DFT results

We ran PBEsol on Ca2Sn3O8 (C2/m, No. 12) (at 15 GPa) (remark: without LO-TO splitting) and found that its ω_max(Γ) is 672 1/cm.
When Ba3PtAu2Sb3 (R32, No. 155) is calculated with PBEsol (remark: without LO-TO splitting), the ω_max(Γ) is 179 1/cm.
We ran MACE-MPA-0 (machine-learned potential) on LaHf2Cu3In6 (C2/m, No. 12) (remark: without LO-TO splitting) and found that its ω_max(Γ) is 200 1/cm.
We ran HSE06 on purple plague (AuAl2) (Fm-3m, No. 225) (+2.4% biaxial strain in the (001) plane) (remark: without LO-TO splitting) and found that its ω_max(Γ) is 282 1/cm.
We ran r2SCAN on VSe (P63/mmc, No. 194) (remark: not the ground state; without LO-TO splitting) and found that its ω_max(Γ) is 253 1/cm.
When CoN (F-43m, No. 216) is calculated with HISS (remark: without LO-TO splitting), the ω_max(Γ) is 693 1/cm.
We ran PBEsol on NbNiCuAl (P63mc, No. 186) (remark: without LO-TO splitting) and found that its ω_max(Γ) is 372 1/cm.
We ran MACE-MPA-0 (machine-learned potential) on ZrFeRhGa (F-43m, No. 216) (remark: without LO-TO splitting) and found that its ω_max(Γ) is 199 1/cm.
When CaCu4Bi2 (R-3m, No. 166) is calculated with LDA (remark: without LO-TO splitting), the ω_max(Γ) is 190 1/cm.
We ran PET-MAD-S 1.6 (machine-learned potential) on CsLiSnBr4Cl2 (C2) (-3% biaxial strain in the (001) plane, other dimensions held) (remark: without LO-TO splitting) and found that its ω_max(Γ) is 309 1/cm.
When ScZrRhCu (F-43m, No. 216) (at 3 GPa) is calculated with PBEsol (remark: without LO-TO splitting), the ω_max(Γ) is 239 1/cm.
We ran rVV10 on HfPtSSe3 (P3m1, No. 156) (at 6 GPa) (remark: without LO-TO splitting) and found that its ω_max(Γ) is 300 1/cm.
When In2GaNSb2 (P3m1, No. 156) is calculated with r2SCAN (remark: without LO-TO splitting), the ω_max(Γ) is 541 1/cm.
When β-PbO2 (+1% biaxial strain in the (110) plane) is calculated with r2SCAN (remark: without LO-TO splitting), the ω_max(Γ) is 623 1/cm. When unstrained PbO2 (P42/mnm) is measured, the highest zone-centre phonon is 653 cm⁻¹ (Raman).
We ran r2SCAN on CoPt3O6 (Cmmm) (at 2 GPa) (remark: not the ground state; without LO-TO splitting) and found that its ω_max(Γ) is 747 1/cm.
We ran PBEsol+D3 on RbGeAs (P3m1, No. 156) (remark: without LO-TO splitting) and found that its ω_max(Γ) is 257 1/cm.
We ran PET-OMat-S (machine-learned potential) on La3GaC (Pm-3m) (on the lattice of Gd3GaC) (remark: without LO-TO splitting) and found that its ω_max(Γ) is 202 1/cm.
When AlGa2 (Fd-3m, No. 227) is calculated with PBEsol (remark: without LO-TO splitting), the ω_max(Γ) is 275 1/cm.
We ran rVV10 on SrBi2O4 (R-3m, No. 166) (+1.5% uniaxial strain along [11-20]) (remark: without LO-TO splitting) and found that its ω_max(Γ) is 638 1/cm.
When Ga3AlPN3 (Pm) (+1.6% uniaxial strain along [100]) is calculated with r2SCAN (remark: without LO-TO splitting), the ω_max(Γ) is 626 1/cm.
We ran r2SCAN+rVV10 on ZrHf2S2Se4 (C2) (remark: without LO-TO splitting) and found that its ω_max(Γ) is 305 1/cm.
We ran r2SCAN on Ga2AlN2As (Cm) (on the lattice of Ga2AlN2P) (remark: without LO-TO splitting) and found that its ω_max(Γ) is 686 1/cm.
We ran HSE06 on LaPt4Al3 (R-3m, No. 166) (remark: without LO-TO splitting) and found that its ω_max(Γ) is 361 1/cm.
When ordered Mg0.5Cd0.5SnPAs (P1, No. 1) (+1.5% uniaxial strain along [100]) is calculated with r2SCAN (remark: without LO-TO splitting), the ω_max(Γ) is 350 1/cm.
When ordered BeZn0.5Hg0.5S2 (P-42m, No. 111) (-1% biaxial strain in the (001) plane) is calculated with r2SCAN (remark: without LO-TO splitting), the ω_max(Γ) is 546 1/cm.
When ordered TiPtGe0.5Si0.5 (R3m, No. 160) is calculated with SevenNet-l3i5 (machine-learned potential) (remark: without LO-TO splitting), the ω_max(Γ) is 288 1/cm.
We ran PBEsol on ordered HgSe0.5Te0.5 (P3m1, No. 156) (remark: without LO-TO splitting) and found that its ω_max(Γ) is 167 1/cm.
We ran r2SCAN on CdBe2STe2 (C222, No. 21) (remark: without LO-TO splitting) and found that its ω_max(Γ) is 483 1/cm.
We ran r2SCAN on Mg4ZnSe5 (I-4m2) (remark: without LO-TO splitting) and found that its ω_max(Γ) is 342 1/cm.
We ran r2SCAN on GaScIn2N4 (Cm) (remark: without LO-TO splitting) and found that its ω_max(Γ) is 620 1/cm.
When alpha-BeO is calculated with r2SCAN (remark: without LO-TO splitting), the ω_max(Γ) is 897 1/cm. Experimentally, BeO (P63mc) has a highest zone-centre phonon of 1097 cm⁻¹ (bromellite, Raman).
When RbAgGaF6 (C2, No. 5) is calculated with r2SCAN (remark: without LO-TO splitting), the ω_max(Γ) is 541 1/cm.